PBE+D3(BJ) run on 2H-SnS₂, -1.6% biaxial strain in the (0001) plane finished: K0 = 39 GPa; vs lab value: SnS2 (berndtite, P-3m1): bulk modulus 29 GPa (single crystal, linear P-V fit to 5 GPa, static compression)
PET-OMAD-S (machine-learned potential) run on Hf3TaC4 in Pm-3m finished: K0 = 254 GPa
DFT-PBEsol run on epsilon-HfH₂ finished: K0 = 157 GPa
DFT-r2SCAN run on TaWMo₂ in Fm3̄m finished: K0 = 270 GPa
DFT-PBEsol run on ordered Cd₀.₂₅Hg₀.₇₅S in P4̄3m finished: K0 = 61 GPa
DFT-r2SCAN run on ScInAlN3 in P3m1 finished: K0 = 219 GPa
DFT-PBEsol run on rutile GeO2 in P42/mnm, -0.75% biaxial strain in the (001) plane finished: K0 = 244 GPa; vs lab value: GeO2 (rutile type, P42/mnm): bulk modulus 265 GPa (K' fixed at 4, high-pressure X-ray diffraction)
DFT-PBEsol run on KCdAs in P4/nmm finished: K0 = 30 GPa
PET-OMAD-S (machine-learned potential) run on Ge₂C in I4₁/amd finished: K0 = 119 GPa
DFT-PBEsol run on ordered Mg₀.₅Zn₀.₅Se in R3̄m finished: K0 = 73 GPa
PET-OMAD-S (machine-learned potential) run on K₄HgP₂ in R3̄m finished: K0 = 18 GPa
DFT-PBE run on rock-salt LaP in Fm3̄m finished: K0 = 72 GPa; vs lab value: bulk modulus 67 GPa
DFT (LDA) run on VW in Pm3̄m finished: K0 = 279 GPa
DFT-PBEsol run on Nb₂VB₆ in R3̄m finished: K0 = 299 GPa
DFT-PBEsol run on delafossite CuRhO₂ finished: K0 = 188 GPa
DFT-PBEsol run on K3AgBr4 in Pm-3m finished: K0 = 21 GPa
PET-OMAD-S (machine-learned potential) run on wurtzite AlSb in P63mc finished: K0 = 52 GPa; vs lab value: AlSb (zincblende, F-43m): bulk modulus 58.2 GPa
DFT (LDA) run on AlB2-type ZrB₂ finished: K0 = 261 GPa; vs lab value: bulk modulus 218 GPa
DFT-r2SCAN run on Ta₃Ru₂W in P4/mmm finished: K0 = 265 GPa
DFT-PBEsol run on body-centered cubic Mo finished: K0 = 281 GPa; vs lab value: bulk modulus 272.5 GPa (300 K)
PET-OMAD-S (machine-learned potential) run on hexagonal WN in P6̄m2 finished: K0 = 361 GPa; vs lab value: bulk modulus 342 GPa (powder, hydrostatic volume compression)
DFT-PBEsol run on HfNbC2 in P4/nmm, 2 + 2 superlattice finished: K0 = 282 GPa
PET-OMAD-S (machine-learned potential) run on TaN in I4₁md finished: K0 = 310 GPa; vs lab value: TaN (P-6m2): bulk modulus 369 GPa (powder, synchrotron XRD in a diamond anvil cell to 41 GPa)
SCAN run on ordered CaTe₀.₂₅S₀.₇₅ in Pm3̄m finished: K0 = 53 GPa
DFT-PBEsol run on CaMg₂N₂ in P3̄m1 finished: K0 = 107 GPa
DFT-PBE run on B1 RbCl, at 1 GPa finished: K0 = 19 GPa; vs lab value: RbCl (NaCl structure, Fm-3m) at ambient pressure: bulk modulus 15.6 GPa (298 K, adiabatic)
PET-OMAD-S (machine-learned potential) run on WC-type TaC finished: K0 = 271 GPa; vs lab value: TaC (Fm-3m): bulk modulus 330 GPa
PET-OMat-S (machine-learned potential) run on Ga₂AlP₂As in I4̄m2 finished: K0 = 72 GPa
DFT-PBEsol run on ordered Al₀.₅In₀.₅N in Cm finished: K0 = 165 GPa
DFT-PBEsol run on WRe in Pm3̄m finished: K0 = 358 GPa
DFT-PBEsol run on ordered ZnTe₀.₅Se₀.₅ in P4̄m2 finished: K0 = 55 GPa
DFT-PBEsol run on Ba₂Mg₄Bi₃As in Cm finished: K0 = 38 GPa